r2SCAN meta-GGA run on fcc actinium finished: average volume per atom = 46.3 Å³ per atom
HSE06 hybrid DFT run on rhombohedral thallium zinc scandium selenide (TlZnScSe3) [R3m] finished: average volume per atom = 25.4 Å³ per atom
r2SCAN meta-GGA run on tetragonal sodium cobalt silicide (NaCoSi) [P4/nmm] finished: average volume per atom = 17.0 Å³ per atom
r2SCAN meta-GGA run on orthorhombic calcium nickel oxide (CaNi2O4) [Cmcm] finished: average volume per atom = 9.8 Å³ per atom
r2SCAN+rVV10 run on trigonal GeTe3 [P-3m1] finished: average volume per atom = 28.5 Å³ per atom
LAK run on Ba20Ca20Mg18Al3P39 [Cm] finished: average volume per atom = 26.8 Å³ per atom
r2SCANh run on In13Ga14Sn2P27 [R3] finished: average volume per atom = 23.1 Å³ per atom
r2SCAN meta-GGA run on rhombohedral Mg11As4Se5 [R-3m] finished: average volume per atom = 21.0 Å³ per atom
r2SCAN+rVV10 run on tetragonal Li2ZnGeTe4 [I-42m] finished: average volume per atom = 28.9 Å³ per atom
r2SCAN meta-GGA run on Lu2O2(O2) [C2/m] finished: average volume per atom = 12.1 Å³ per atom
r2SCAN meta-GGA run on tistarite (titanium(III) oxide) finished: average volume per atom = 10.3 Å³ per atom; vs measured: volume = 10.44 Å³/atom (diffraction)
r2SCAN meta-GGA run on Hf2Bi [I4/mmm] finished: average volume per atom = 22.8 Å³ per atom
r2SCAN meta-GGA run on cubic Sc-Co-Ru compound Sc2CoRu [Fm-3m] finished: average volume per atom = 16.0 Å³ per atom
r2SCAN meta-GGA run on tetragonal lithium iron boride (LiFe4B4) [P4_2/n] finished: average volume per atom = 10.0 Å³ per atom
r2SCAN meta-GGA run on hexagonal titanium tungsten carbide (TiW4C5) [P6_3/mmc] finished: average volume per atom = 10.3 Å³ per atom
SCAN run on YAlO3 [Pnma] finished: average volume per atom = 10.1 Å³ per atom; vs measured: YAlO3 (P63/mmc): volume = 12.34 Å³/atom (diffraction)
r2SCAN meta-GGA run on tetragonal rubidium potassium niobium oxide (RbKNb2O6) [P4mm] finished: average volume per atom = 13.4 Å³ per atom
r2SCAN meta-GGA run on triclinic Ge11O16 [P1] finished: average volume per atom = 11.8 Å³ per atom
r2SCAN meta-GGA run on tetragonal Ni2AuHg2ZnGa [I4mm] finished: average volume per atom = 15.6 Å³ per atom
r2SCAN meta-GGA run on orthorhombic Sc-Ir-Ga compound Sc5Ir4Ga [Cmmm] finished: average volume per atom = 16.9 Å³ per atom
r2SCAN+rVV10 run on RbReO4 [I41/a] finished: average volume per atom = 18.1 Å³ per atom
r2SCAN meta-GGA run on triclinic Ag15Al7Cm[BO3(OH)](BO4)7 [P1] finished: average volume per atom = 10.9 Å³ per atom
HSE06+D3 run on orthorhombic WSbAsSe2 [Pca2_1] finished: average volume per atom = 21.8 Å³ per atom
GGA-PBEsol run on tetragonal Ta-Au compound Ta3Au4 [I4/mmm] finished: average volume per atom = 17.2 Å³ per atom
r2SCAN+rVV10 run on tetragonal rubidium strontium nitride (RbSr6N12) [I4/mmm] finished: average volume per atom = 17.2 Å³ per atom
r2SCAN+rVV10 run on vacancy-ordered double perovskite cesium hafnium chloride finished: average volume per atom = 30.3 Å³ per atom
r2SCAN meta-GGA run on cubic Y3NiAl3TiO12 [Ia-3] finished: average volume per atom = 11.3 Å³ per atom
r2SCAN meta-GGA run on rhombohedral Zr-Fe-Al compound Zr2FeAl3 [R-3m] finished: average volume per atom = 17.0 Å³ per atom
r2SCAN+rVV10 run on CsLi10MgGeSb3S16 [P-1] finished: average volume per atom = 23.2 Å³ per atom
HSE06 hybrid DFT run on trigonal potassium lead vanadium oxide (KPb4V3O12) [P-3] finished: average volume per atom = 16.9 Å³ per atom
r2SCAN+rVV10 run on La37Ga36 [Immm] finished: average volume per atom = 28.5 Å³ per atom
r2SCAN meta-GGA run on Ta2RuAu [Fm-3m] finished: average volume per atom = 16.9 Å³ per atom